Q: What does optB88-vdW give for HgZnSn₂O₆ (space group R3) ((0001) biaxial strain, ε∥ = +2.4%, ε⊥ = 0)?
A: The E_strained − E_unstrained is 15.92 meV atom⁻¹ and the average in-plane stress (tensile positive) is 7.707 GPa.

Q: What does PBE+D3(BJ) give for WS2 (space group P63/mmc) (+4.5% biaxial strain in the (0001) plane, other dimensions held)?
A: The E_strained − E_unstrained is 60.90 meV atom⁻¹ and the average in-plane stress (tensile positive) is 11.54 GPa.

Q: What does GFN1-xTB (tight binding) give for hcp Ir ((0001)-plane biaxial strain: -1%)?
A: The V/N is 15.2 Å³/atom.
In experiments on unstrained Ir (Fm-3m), the volume is 14.15 Å³/atom (diffraction).

Q: What does PET-OMat-S (machine-learned potential) give for Fe₃Ni₄Hg (space group Pmmm) (remark: without LO-TO splitting)?
A: The maximum zone-center phonon frequency (no LO-TO splitting) is 267 cm^-1.

Task: estimate the DFT-PBEsol result for Pb₂SnTiO₆ (space group P4/mmm) (under an applied pressure of 9 GPa).
Answer: a 3.948 Å, unit-cell parameter c 7.850 Å, density ρ 9.190 g cm⁻³ and average nearest-neighbor distance 2.101 Å

Task: estimate the DFT-PBEsol result for MnRhNiSn (space group F4̄3m) ((111) biaxial strain, ε∥ = +3%, ε⊥ = 0).
Answer: total magnetic moment per atom 1.07 μ_B/atom
When unstrained MnRhNiSn (L2_1 Heusler, Fm-3m) is measured, the saturation moment per atom is 1.01 μB.

Q: What does rev-vdW-DF2 give for ordered W₀.₂₅Mo₀.₇₅Te₂ (space group Imm2) ([010] axis strained uniaxially by +1.2%)?
A: The longest W bond length in the first coordination shell is 2.737 Å and the avg. transverse strain εT is -0.082 %.

Q: What does SevenNet-0 (machine-learned potential) give for Ta₄Ti₃C₇ (space group Cm) ((001)-plane biaxial strain: -1%)?
A: The E_strained − E_unstrained is 3.010 meV atom⁻¹ and the average in-plane stress (tensile positive) is -4.521 GPa.

Task: estimate the SevenNet-0 (machine-learned potential) result for ordered Ga₀.₇₅Al₀.₂₅P (space group Cm) ((010)-plane biaxial strain: -2%).
Answer: E_strained − E_unstrained 6.349 meV atom⁻¹ and average in-plane stress (tensile positive) -2.503 GPa

Q: What does PET-OMAD-S (machine-learned potential) give for GeCP₂H₅I₃ (space group Amm2) (remark: doubtful: it relaxed to a cell whose proportions differ from the given one's by over 8%)?
A: The lowest ω_opt(Γ) (< 0 if imaginary) is -688.2 cm^-1.

Q: What does SevenNet-l3i5 (machine-learned potential) give for RbLaZr₂S₆ (space group P4/mmm)?
A: The V/N is 25.2 Å³/atom.

Q: What does DFT-PBE give for CsVBr₃ (space group P6₃/mmc) (remark: doubtful: it includes the strain energy of another functional's geometry)?
A: The enthalpy of formation is -1.34 eV/atom.

Q: What does DFT-PBEsol give for Ge5Si3 (space group P3m1) (remark: without LO-TO splitting)?
A: The maximum zone-center phonon frequency (no LO-TO splitting) is 466 cm^-1.

Q: What does DFT-r2SCAN give for ScGaO₃ (space group Pm3̄m)?
A: The effective mass of electrons is 0.73 m_e.

Task: estimate the DFT-PBE result for ordered Cs₀.₅Rb₀.₅ (space group P4/mmm) ((100)-plane biaxial strain: +1%).
Answer: DOS within ~0.2 eV of EF 0.988 states/eV per atom, average vF 4.590 10⁵ m/s, E_strained − E_unstrained 0.378 meV atom⁻¹ and average in-plane stress (tensile positive) 0.052 GPa

Q: What does DFT-PBEsol give for La2CdSnO6 (space group P4/mmm) (on the lattice of La2ZnSnO6) (remark: doubtful)?
A: The DOS within ~0.2 eV of EF is 0.109 states/eV per atom.

Q: What does DFT-PBE give for Ca2Ni6P5 (space group I4/mmm)?
A: The total magnetic moment per atom is 0.00 μ_B/atom.

Q: What does GFN1-xTB (tight binding) give for GaB₇N₄P₄ (space group Pmm2) (under an applied pressure of 1 GPa)?
A: The computed smallest valence-to-conduction band gap at the same k-point is 0.398 eV.

Task: estimate the GFN1-xTB (tight binding) result for brookite TiO₂.
Answer: computed Eg 2.06 eV
In experiments on it, the band gap is 3.0 eV (brookite).

Task: estimate the HSE06@PBE result for Ga₆Se₅S (space group Cm).
Answer: computed smallest valence-to-conduction band gap at the same k-point 1.605 eV

Task: estimate the LAK result for SiGeP₂O (space group P2₁) ((010)-plane biaxial strain: +0.5%).
Answer: hole effective mass (harmonic mean over directions) 0.850 m_e

Task: estimate the DFT-PBE result for a 2D slab of MoO₃ (under an in-plane biaxial strain of -1.2%).
Answer: computed Eg 1.48 eV

Task: estimate the DFT-r2SCAN result for Mo₂Pt₂Cu (space group I4mm).
Answer: V/N 14.5 Å³/atom

Task: estimate the DFT (LDA) result for Cs₂In₂Br₃Cl₃ (space group Fmm2).
Answer: effective mass of electrons 0.22 m_e